When a neutral platinum self-interstitial (Pt_i) in Pt3CuAl6 (P3m1, no. 156) (40-atom cell, chemical potentials of the pure elements) is calculated with DFT (PBEsol), the E_form is -1.61 eV.
When a bismuth-on-silicon substitution (Bi_Si) in Sr3Pd7Si2 (C2/m, no. 12) (1 out of 6) is calculated with r2SCAN meta-GGA, the lattice constant a is 10.00 Å, the lattice parameter b is 5.761 Å, the cell parameter along the c axis is 8.899 Å, the average distance from the dopant site to its 6 nearest neighbors is 2.675 Å and the relative change in mean atomic volume is 2.542 %.
When a (010)-oriented Co5CuAl6 surface (Cmmm, no. 65) (6.1 Å slab) is calculated with DFT (PBEsol), the net spin moment is 0.00 μB/atom.
We ran r2SCAN+rVV10 on a (110)-oriented CoPtNi3Al3 surface (P4mm, no. 99) (8.0 Å slab) and found that its work function φ is 4.99 eV.
We ran DFT (PBEsol) on ordered BeSiP0.5As1.5 (C2, no. 5) and found that its bulk modulus is 86 GPa.
We ran DFT (PBEsol) on Ti2HfCN2 (P-3m1, no. 164) and found that its E_f is -1.58 eV/atom.
We ran PET-OMat-S (machine-learned potential) on ordered PtIn1.5Ga0.5 (Pn-3m, no. 224) and found that its average volume per atom is 21.6 Å³ per atom.
We ran DFT-LDA on a (100)-oriented LuZnSn2 surface (P4/nmm, no. 129) (6.4 Å slab) and found that its near-Fermi-level density of states (DOS, window half-width ≈ 0.2 eV) is 0.669 states/eV per atom.
When a zinc-on-cadmium substitution (Zn_Cd) (site 1 of 2) in CdTiO3 (cadmium titanate) (Pmc21, no. 26) (1 out of 8) is calculated with r2SCAN meta-GGA, the lattice constant a is 7.602 Å, the lattice parameter b is 5.303 Å, the cell parameter along the c axis is 5.402 Å, the average distance from the dopant site to its 8 nearest neighbors is 2.414 Å and the relative change in mean atomic volume is -1.194 %.
When a (110)-oriented antifluorite lithium sulfide surface (Fm-3m, no. 225) (16.1 Å slab) is calculated with r2SCAN meta-GGA (remark: doubtful), the nearest-neighbor distance averaged over all atoms is 2.419 Å, the film thickness (nucleus to nucleus) is 13.91 Å and the closest atom–atom distance is 2.373 Å.
We ran HSE06 hybrid DFT on a neutral V interstitial in V2NbMoTe8 (Pmm2) (24-atom cell) (remark: doubtful) and found that its net μ_spin per cell is 1.162 Bohr magnetons and its largest single-site spin moment (m_max) is 2.028 Bohr magnetons.
We ran r2SCAN+rVV10 on a (11-20)-oriented wurtsalt ZnZrN2 surface (8.2 Å slab) and found that its ionization energy is 4.51 eV.
When a gallium-on-lead substitution (Ga_Pb) (site 1 of 2) in Pb3Cd2S5 (C2/m, no. 12) (1 out of 9) is calculated with HSE06 hybrid DFT (remark: doubtful: it includes the strain energy of another functional's geometry), the substitution energy is 1.06 eV.
When Mo3PtS4Te4 (R3m, no. 160) is calculated with DFT (PBEsol), the near-Fermi-level density of states (DOS, window half-width ≈ 0.4 eV) is 0.350 states/eV per atom.
We ran PET-MAD-S 1.6 (machine-learned potential) on the (11-20) surface of MgAgCl3 (R-3) (6.5 Å film) and found that its surface energy is 0.24 J/m².
When a (100)-oriented Ge11C surface (C2, no. 5) (8.1 Å slab) is calculated with r2SCAN meta-GGA, the surface energy is 0.74 J/m².
When Si substituting for N (next to 3 In and 3 Sc) in ScInN2 (C2/c) (1 in 16) is calculated with HSEsol (remark: doubtful), the net μ_spin per cell is 0.500 Bohr magnetons and the largest single-site spin moment (m_max) is 0.106 Bohr magnetons.
When a molybdenum-on-bismuth substitution (Mo_Bi) in Pd2BiTe3 (P-3m1, no. 164) (1 out of 6) is calculated with r2SCAN meta-GGA, the substitution energy is 2.97 eV.
When a bromine-on-phosphorus substitution (Br_P) in Y6SbP2Se3 (P-1, no. 2) (1 out of 6) is calculated with DFT (PBEsol), the near-Fermi-level density of states (DOS, window half-width ≈ 0.4 eV) is 0.358 states/eV per atom.
When a germanium-on-gallium substitution (Ge_Ga) in LaGaAl (P63/mmc, no. 194) (1 out of 8) is calculated with MS-PBEl (remark: doubtful: it includes the strain energy of another functional's geometry), the substitution energy is -0.48 eV.
When TiVN2 (P4/mmm, no. 123) is calculated with optPBE-vdW, the polycrystalline shear wave velocity is 5.440 km s⁻¹ and the Debye characteristic temperature from elastic data is 857.3 K.
We ran AM05 on a neutral missing oxygen atom (v_O) (site 2 of 4) in ZnTiNb2O8 (P2, no. 3) (24-site supercell) and found that its net μ_spin per cell is 2.001 Bohr magnetons and its largest single-site spin moment (m_max) is 0.560 Bohr magnetons.
When 1T-platinum disulfide (P-3m1, no. 164) is calculated with SCAN+rVV10, the average volume per atom is 18.9 Å³ per atom. In the lab, it shows a volume of 18.26 Å³/atom (diffraction).
When LiH3SO (C2/m, no. 12) is calculated with rev-vdW-DF2 (remark: doubtful: the cell and its end members may not have kept one structure), the formation energy referenced to the C2/m phases of LiH3O2 and LiH3S2 is 72.41 meV atom⁻¹.